Computed values

Task: estimate the DFT-PBEsol result for tetragonal ScCsO2 (P4/nmm, tetragonal).
Answer: calculated Eg^dir 3.500 eV

Q: What does vdW-DF3-opt1 give for alpha-nitrogen (N) (at 1.5 GPa)?
A: The calculated Eg^dir is 6.745 eV.
Experiment gives N2 (Pa-3) an optical gap of 8.5 eV (film, 6 K, VUV absorption).

Q: What does HISS give for Al2Se5 (I4/m) (-1% biaxial strain in the (001) plane)?
A: The calculated Eg^dir is 2.848 eV.

Task: estimate the B3PW91 result for monoclinic Lu2Te3 (P21/m, monoclinic).
Answer: calculated Eg^dir 1.855 eV

Task: estimate the DFT-r2SCAN result for PbHg2ZnTe4 (Pmm2).
Answer: calculated Eg^dir 0.800 eV

Task: estimate the DFT-HSE06 result for tetragonal Al2InP2Sb (I-4m2, tetragonal).
Answer: calculated Eg^dir 1.639 eV

Q: What does DFT (LDA) give for h-BN (+4.5% shear strain between [1-100] and [0001])?
A: The calculated Eg^dir is 4.297 eV.
As measured, BN (hexagonal (h-BN), P63/mmc) has a smallest direct gap of 6.4 eV (film, 300 K, photocurrent spectroscopy).

Task: estimate the DD-r²SCANH+SOC result for rhombohedral HfAl2MgO6 (R3, rhombohedral).
Answer: calculated Eg^dir 8.413 eV

Q: What does DFT-HSE06 give for NaRhTe2 (R-3m)?
A: The calculated Eg^dir is 1.343 eV and the harmonic mean of the directional hole effective masses is 0.466 m_0.

Task: estimate the DFT-HSE06 result for trigonal Al6N5P (P31m, trigonal) (+2.4% biaxial strain in the (0001) plane).
Answer: calculated Eg^dir 4.168 eV

Q: What does DFT-HSE06 give for orthorhombic MgSeO4 (Cmcm, orthorhombic)?
A: The calculated Eg^dir is 5.315 eV.

Task: estimate the DFT-HSE06 result for monoclinic ordered HgGeP1.5Sb0.5 (C2, monoclinic).
Answer: calculated Eg^dir 0.340 eV and harmonic mean of the directional hole effective masses 0.065 m_0

Q: What does AK13 give for monoclinic ordered ZrS1.5Se0.5 (C2/m, monoclinic)?
A: The calculated Eg^dir is 1.438 eV.

Task: estimate the PBE0 result for Mg6SSe2Te3 (Pm).
Answer: calculated Eg^dir 3.498 eV

Task: estimate the r²SCANh result for fergusonite LaNbO4 (C2/c) (+2% biaxial strain in the (010) plane).
Answer: calculated Eg^dir 5.160 eV
In experiments on unstrained LaNbO4 (monoclinic fergusonite, C2/c), the band gap is 4.35 eV (powder, UV-vis diffuse reflectance).

Q: What does GW (G0W0 from r²SCAN) give for tetragonal ZnCu2I4 (I-42m, tetragonal) (-1% uniaxial strain along [100])?
A: The calculated Eg^dir is 2.862 eV.
In the lab, ZnCu2I4 (I-42m) shows a band gap of 3.1 eV (film, optical absorption).